Computed values

Compound  Space group  Case  Method  Remark  Result  experiment
Sn2InLu  P4/nmm  +3% shear strain between [110] and [001]  hybrid DFT (HSE06)  -  average DOS within approximately ±0.2 eV of the Fermi level 0.383 states/eV per atom; strain energy per atom 1.861 meV atom⁻¹; shear stress 0.823 GPa  -
pyrite-type plumbic oxide  -  +1% uniaxial strain along [111]  GAM  -  atomic volume 14 Å³/atom  unstrained PbO2 (P42/mnm): volume = 13.88 Å³/atom (diffraction)
Pd5Eu  F-43m  -  PET-OMat-S (machine-learned potential)  without LO-TO splitting  ω_max(Γ) 269 cm⁻¹  -
AlMo3C2  P63/mmc  -  PET-OMat-S (machine-learned potential)  -  K_0 210 GPa  -
HfTiRuNi  P4mm  -  PET-OMat-S (machine-learned potential)  -  E_f -0.5 eV per atom  -
CoCdMgAs2O8  P1  -  PBEsol+DMFT  -  largest screened d-shell local moment in the paramagnetic phase 2.887 μ_B; largest instantaneous d-electron local moment 2.910 μ_B  -
Zn2SiO4-V  Imma  +1.5% biaxial strain in the (001) plane  DFT-PBEsol  -  atomic volume 10 Å³/atom  unstrained Zn2SiO4 (Imma): volume = 9.90 Å³/atom (diffraction)
Au2CoMgB  P4/mmm  on the lattice of MgCoCu2B  BEEF-vdW  -  average DOS within approximately ±0.2 eV of the Fermi level 0.523 states/eV per atom; DOS spin polarization near E_F -38.97 %; largest atomic spin magnetic moment 0.737 μ_B  -
ordered Ta0.5Nb0.5N  P-3m1  -  revTPSS  -  E_f -1.0 eV per atom  -
Cd2Hg3ZnS6  Cm  -  rVV10  doubtful: the gap is so narrow that the bands may be crossed or inverted  computed smallest valence-to-conduction band gap at the same k-point 0.105 eV  -
Ga2Sc6N  Fm-3m  -  MACE-MPA-0 (machine-learned potential)  -  atomic volume 19 Å³/atom  -
Co6MoTi  Fm-3m  -  PET-OMat-S (machine-learned potential)  -  E_f -0.2 eV per atom  -
sodium iron trifluoride  Cmcm  -  WC  -  average DOS within approximately ±0.2 eV of the Fermi level 0.625 states/eV per atom; DOS spin polarization near E_F -100 %; largest atomic spin magnetic moment 3.392 μ_B  NaFeF3 (Pnma): ordered moment = 4.242 μB (for Fe, powder neutron diffraction)
half-Heusler TiCoSb  F-43m  -  DFT-PBEsol  -  lowest zone-center optical phonon frequency (negative if imaginary) 238.3 cm⁻¹; ⟨ε_∞⟩ 19.84; polarization-averaged long-wavelength refractive index 4.454; double refraction (n_e − n_o) 0.000  -
MnY2S4  Fd-3m  +3% uniaxial strain along [001]  mBEEF  -  magnetization M 0.7 μB per atom  -
CrAsS4  -  atomically thin sheet  hybrid DFT (HSE06)  -  largest atomic spin magnetic moment 2.819 μ_B  -